DFT results

The (100) surface of FeB-type HfSi (space group Pnma) (6.9 Å film) was studied in GGA-PBEsol, where its density of states within about 0.2 eV of the Fermi level equals 0.453 states/eV per atom. orthorhombic TiNiGe (space group #62) was studied in GGA-PBEsol, where its lattice constant a equals 6.176 Å, its lattice constant b equals 3.710 Å, its lattice constant c equals 7.074 Å, its density equals 7.343 g/cm³, its mean distance to the nearest neighbour equals 2.425 Å and its shortest distance between two atoms equals 2.342 Å. In experiments on it, a = 6.244, b = 3.747, c = 7.147 Å (powder, experimental cell quoted from ICSD 53862, on the paper's own axes) and the density is 7.11 g/cm³ (NiTiSi type, 293 K, X-ray density, X-ray diffraction). Within LDA, a sheet of MoSeTe (space group Pmn21) (3 layers) (remark: doubtful) is found to have a work function of 4.58 eV. Within PET-MAD-S 1.6 (machine-learned potential), triclinic CdHg<sub>3</sub>Zn<sub>2</sub>Te<sub>6</sub> (space group #1) is found to have a transverse speed of sound in a polycrystal of 1.554 km/s and an elastic Debye temperature of 161.8 K. A nanosheet of monoclinic HfSnS<sub>4</sub> (space group #12) (1 monolayer) was studied in GGA-PBE, where its electron affinity equals 6.27 eV. The (010) surface of Cd3SSeTe (space group Cm) (8.7 Å thick layer) was studied in PET-MAD-S 1.6 (machine-learned potential), where its surface energy equals 0.33 J/m². The Pb<sub>Al</sub> defect (site 2 of 2) in trigonal In<sub>2</sub>AlN<sub>3</sub> (space group #156) (1-in-6 replacement) was studied in PET-OMat-S (machine-learned potential), where its substitution energy equals 3.76 eV. the α-cristobalite silica (001) surface (space group #92) (t<sub>film</sub> = 8.6 Å) was studied in HSE06@PBE, where its ionization energy equals 9.32 eV. When SiO2 (amorphous) is measured, the ionisation energy is 9.4 eV.